Computed values

Calculations on WTiS$_2$Te$_2$ [P$\bar{6}$m2, #187] with r2SCAN+rVV10 yield a largest spin moment on one atom of 0.117 μB.

With PET-OMat-S (machine-learned potential), we obtain for YFe2Zn [R3m] a bulk modulus of 78 GPa.

Calculations on ordered Mg$_{0.2}$Cd$_{0.8}$S$_{0.4}$Se$_{0.6}$ [R3m, #160] with DFT-PBEsol (remark: doubtful) yield a mean electronic relative permittivity of 6.732 and a long-wavelength refractive index (mean over directions) of 2.595.

With DFT-PBEsol, we obtain for InCuPdHf [F$\bar{4}$3m, #216] a density of states within about 0.2 eV of the Fermi level of 0.381 states/eV per atom, a mean Fermi velocity of 5.135 10⁵ m/s, a shear modulus (Hill average) of 43.30 GPa, a Young's modulus (Hill average) of 118.6 GPa, an elastic constant C11 of 174.4 GPa and an elastic constant C12 of 140.9 GPa.

With MACE-MPA-0 (machine-learned potential), we obtain for MnCo2Al4 [R-3m] (remark: not the ground state; without LO-TO splitting) a highest zone-center phonon of 337 cm⁻¹.

Calculations on akimotoite (MgSiO3) [R-3] with rigid-ion Morse (force field) yield a volume of 9.3 Å³ per atom. As measured, MgSiO3 (R-3) has a volume of 8.75 Å³/atom (diffraction).

With DFT-PBEsol, we obtain for SrZrO3 [Pnma] (+2% biaxial strain in the (001) plane) a lowest optical phonon at the zone centre (negative if imaginary) of 92.15 cm⁻¹, a mean electronic relative permittivity of 4.673 and a long-wavelength refractive index (mean over directions) of 2.162.

With DFT (LDA), we obtain for CaZn2AlSi [I-4m2] a volume of 17.3 Å³ per atom.

Calculations on AuCa$_3$N [Pm$\bar{3}$m, #221] with DFT-HSE06 yield a lowest optical phonon at the zone centre (negative if imaginary) of 72.32 cm⁻¹.

With MACE-MPA-0 (machine-learned potential), we obtain for SnGe$_4$Si [P3m1, #156] a bulk modulus of 65 GPa.

With DFT (LDA), we obtain for Li$_3$CdRh$_2$ [Cmmm, #65] a density of states within about 0.2 eV of the Fermi level of 0.437 states/eV per atom.

With PET-OMat-S (machine-learned potential), we obtain for MgCu2In2S5 [Cm] a volume of 22.0 Å³ per atom.

With DFT-r2SCAN, we obtain for MgIrZn2 [P4/mmm] a calculated band gap of 0.00 eV.

Calculations on BaGe$_2$Br$_6$ [C2/m, #12] with rVV10 yield a lowest optical phonon at the zone centre (negative if imaginary) of -40.38 cm⁻¹.

Calculations on SrRbSbCl$_6$ [P312, #149] with AM05 yield an electron effective mass of 1.42 electron masses.

With PET-OMat-S (machine-learned potential), we obtain for Ni2TaAl3 [Cmmm] a bulk modulus of 149 GPa.

Calculations on Cd$_2$YSbO$_6$ [R3, #146] (+0.75% shear strain between [0001] and [11-20]) with DFT-HSE06 (remark: without LO-TO splitting) yield a highest zone-center phonon of 723 cm⁻¹.

Calculations on Ga$_2$Ru$_3$Ta [P4/mmm, #123] with MS-B86bl yield a formation energy of -0.48 eV per atom.

With MACE-MPA-0 (machine-learned potential), we obtain for ordered Mg$_{0.25}$Zn$_{0.75}$ZrRh [I4mm, #107] a formation energy of -0.53 eV per atom.

Calculations on ZnSbSe$_2$S [P$\bar{1}$, #2] with MACE-MPA-0+D3(BJ) (machine-learned potential) yield a shear modulus (Hill average) of 11.91 GPa, a Young's modulus (Hill average) of 31.37 GPa and a Poisson's ratio (Hill average) of 0.318.

With DFT-HSE06, we obtain for HfTiMnPd [P4mm] (remark: without LO-TO splitting) a highest zone-center phonon of 317 cm⁻¹.

With DFT-r2SCAN, we obtain for PbSi$_3$ [P3m1, #156] (on the lattice of SnSi3) a mean distance to the nearest neighbour of 2.408 Å and a mean distance from the Pb site to its 4 nearest neighbours of 2.574 Å.

Calculations on AlMnV [I4mm, #107] with DFT-r2SCAN (remark: without LO-TO splitting) yield a highest zone-center phonon of 422 cm⁻¹.

Calculations on Sr3Sc4O9 [R-3] with rigid-ion Morse (force field) yield a shear modulus (Hill average) of 66.33 GPa, a Young's modulus (Hill average) of 170.9 GPa, an elastic constant C11 of 231.8 GPa, an elastic constant C12 of 97.52 GPa, an elastic constant C13 of 71.20 GPa and an elastic constant C33 of 267.7 GPa.